Computed values

Calculations on orthorhombic BaLaAuSi3 [No. 38] with LDA yield a DOS near EF (about ±0.4 eV) of 0.517 states/eV per atom.
Calculations on rhombohedral TiCr3O6 [No. 146] (sheared by +3% between the [1-100] and [0001] axes) with PBE yield a mean nearest-neighbor separation of 1.968 Å, a shortest center-to-vertex distance in the O coordination polyhedron of 1.955 Å and a first-shell O bond distance (max.) of 2.114 Å.
Calculations on monoclinic Ga3AlP3As [No. 8] (ε_biax = -1.5% in the (001) plane) with r2SCAN (remark: doubtful) yield a CBM effective mass of 0.17 m_0.
Calculations on PbCaHf2O6 [P4/mmm] with MACE-MPA-0 (machine-learned potential) yield a C44 of 62.56 GPa, a Poisson's ratio (Hill) of 0.289, a vL (polycrystal) of 5.831 km/s, a vt (polycrystal) of 3.177 km/s and a Debye temperature from elastic constants of 437.1 K.
Calculations on rhombohedral CuSbS2 [No. 160] (at 2 gigapascals) with SevenNet-0 (machine-learned potential) yield a cell volume per atom of 22.1 A^3/atom. When CuSbS2 (Pnma) at ambient pressure is measured, the volume is 20.70 Å³/atom (diffraction).
Calculations on hexagonal CoCu [No. 194] (ε_biax = +1.5% in the (0001) plane, all other strains zero) with MEAM (force field) yield an E_strained − E_unstrained of 6.924 meV per atom and a mean in-plane stress (negative in compression) of 6.088 GPa.
Calculations on trigonal EuCdZnP2 [No. 156] (ε_biax = +1.5% in the (11-20) plane) with PW91 yield a net spin moment of 1.40 μ_B/atom.
With PBEsol, we obtain for monoclinic Au9InSn2 [No. 3] (ε_biax = +3.6% in the (001) plane, all other strains zero) a calculated band gap of 0.00 eV.
Calculations on cubic Sr3PCl3 [No. 221] (lattice parameters set to Ca3PCl3 values) with PBE (remark: doubtful) yield an average high-frequency dielectric constant of 5.476 and a static refractive index n(0) averaged over directions of 2.340.
Calculations on tetragonal Ga2AsBi [No. 115] (lattice parameters set to Ga2AsSb values) with HSE06+D3(BJ) yield a calculated band gap of 0.00 eV.
With PBEsol, we obtain for orthorhombic ordered Hf0.25Zr0.75Si [No. 59] an enthalpy of formation of -0.62 eV per atom.
With PBE, we obtain for orthorhombic SnWO5 [No. 31] (+3% strain along [100], no Poisson relaxation) a directionally averaged hole effective mass (harmonic mean) of 2.454 m_0, an E_strained − E_unstrained of 10.96 meV per atom and a uniaxial stress σ (positive in tension) of 8.069 GPa.